| Formula | Symmetry | Case | Theory | Average volume per atom [Å³ per atom] | experimental value |
|---|---|---|---|---|---|
| Ga5AlP3As3 | Pm | +3.6% biaxial strain in the (010) plane | GFN1-xTB (tight binding) | 24.1 | - |
| NbPb2BiO6 | P4/mmm | - | DFT-PBEsol | 14.9 | - |
| GaP | R-3m | - | GFN1-xTB (tight binding) | 23.6 | GaP (F-43m): volume = 20.24 Å³/atom (diffraction) |
| LaOH | Fddd | P = 9 GPa | PET-OMAD-S (machine-learned potential) | 15.8 | - |
| In3PAs2 | I-4m2 | - | DFT-PBEsol | 27.1 | - |
| cubic double perovskite MoFeBa2O6 | - | - | DFT-PBE | 13.4 | volume = 13.13 Å³/atom (diffraction) |
| Ba2OS | R-3m | - | DFT-PBEsol | 25.6 | - |
| Rb4Si2GeCS2 | Cm | +0.8% uniaxial strain along [100] | DFT-PBE | 29.2 | - |
| TiTaC2 | R-3m | uniaxially strained by +1.2% along [1-100] | DFT-PBE | 10.8 | - |
| Cu2ScAlO4 | P-6m2 | +3% biaxial strain in the (11-20) plane | DFT-PBEsol | 11.7 | - |
| NiPdGeSi | Pm | uniaxially strained by -2% along [100] | PET-OMat-S (machine-learned potential) | 14.4 | - |
| TaBiCs4Cl12 | R-3m | - | DFT-PBE | 37.0 | - |
| MnMg2Se3 | C2/m | biaxially strained by +1% in the (100) plane | PET-OMat-S (machine-learned potential) | 21.0 | - |
| Al4PSb3 | Amm2 | - | PET-OMat-S (machine-learned potential) | 27.7 | - |
| cristobalite-type GeO2 | P4_12_12 | biaxially strained by -2.4% in the (001) plane | DFT-PBE | 15.2 | unstrained GeO2 (P42/mnm): volume = 9.22 Å³/atom (diffraction) |
| SnInO3Br | Pmmm | biaxially strained by +2.4% in the (001) plane | DFT-PBEsol | 16.5 | - |
| Si2CGe | Pmn2_1 | - | DFT-PBEsol | 14.7 | - |
| Mg3Zn2S5 | I4/mmm | - | DFT-r2SCAN | 17.1 | - |
| Au5Sb | R32 | - | MACE-MPA-0 (machine-learned potential) | 19.3 | - |
| BN | P-6m2 | - | r²SCAN+rVV10 | 8.7 | BN (F-43m): volume = 5.91 Å³/atom (diffraction) |
| MoTiH | Cm | - | revPBE | 11.8 | - |
| CdIn2SnO6 | P-3m1 | - | rev-vdW-DF2 | 13.7 | - |
| ordered InSe0.25S0.75 | Pm | - | PBE+D3(BJ) | 24.1 | - |
| ordered Ga0.5Al0.5NO4 | C2 | - | SevenNet-0 (machine-learned potential) | 11.2 | - |